Calculated properties

In3N2As (P3m1) by PET-MAD-S 1.6 (machine-learned potential) → cell volume per atom 19.2 A^3/atom
Ba2SrZr3O9 (P4/mmm) by MACE-MPA-0 (machine-learned potential) → G_VRH 85.52 GPa, isotropic Young's modulus in the Voigt–Reuss–Hill (VRH) scheme 216.0 GPa, elastic stiffness constant C11 294.2 GPa, elastic stiffness constant C12 81.64 GPa, elastic stiffness constant C13 80.17 GPa, elastic stiffness constant C33 293.1 GPa
RuPtNi2Al8 (C2), strained +1.12% in shear between [010] and [100] by PBE → DOS near EF (about ±0.4 eV) 0.453 states/eV per atom, energy relative to the unstrained structure 0.308 meV/atom, τ 0.583 GPa
Cu2CdSnO4 (P-3m1), -3% uniaxial strain along [1-100], other dimensions held by PBEsol → theoretical bandgap 0.00 eV
BiSbTe3 (P3m1) by HSE06@PBE → theoretical bandgap 0.52 eV
SrPbZr2O6 (Pmm2), at p = 5 GPa by MACE-MPA-0 (machine-learned potential) → cell volume per atom 14.5 A^3/atom
MnFePtNi5 (P4/mmm), -1% (100) biaxial strain by PET-OMat-S (machine-learned potential) → energy relative to the unstrained structure 1.307 meV/atom, mean in-plane stress σ∥ (positive = tensile) -1.601 GPa
3C-SiC (F-43m), at 7.5 GPa by GFN1-xTB (tight binding) → theoretical smallest direct gap 3.872 eV [measured: SiC (3C, F-43m) at ambient pressure: smallest direct gap 6.0 eV (298 K)]
cubic LaAlO3 (Pm-3m) by PBEsol → cell volume per atom 10.8 A^3/atom [measured: volume 11.08 Å³/atom (diffraction)]
PbMg5Se6 (P3m1) by PBE → E_f -1.10 eV per atom
SrZrPd4Si4 (P4mm) by MACE-MPA-0 (machine-learned potential) → bulk modulus B0 116 GPa
Ge2SiN4 (P21/m), -1.6% biaxial strain in the (010) plane by PBE (remark: doubtful) → energy relative to the unstrained structure 9.236 meV/atom
Lu2Ge2O5 (P-3m1) by PBE (remark: doubtful: it includes the strain energy of another functional's geometry) → E_f -2.10 eV per atom
ordered Cd0.4Zn0.6Se0.2Te0.8 (R3m), at p = 1.5 GPa by B3LYP → theoretical bandgap 1.70 eV
KTlTeCl6 (P42/mmc), at p = 3 GPa by LDA → cell volume per atom 23.7 A^3/atom
monoclinic InGaO3, +1.6% (001) biaxial strain by HSE06@PBE → theoretical smallest direct gap 3.156 eV [measured: unstrained InGaO3 (β-Ga2O3 type, C2/m): band gap 3.3 eV (approximate)]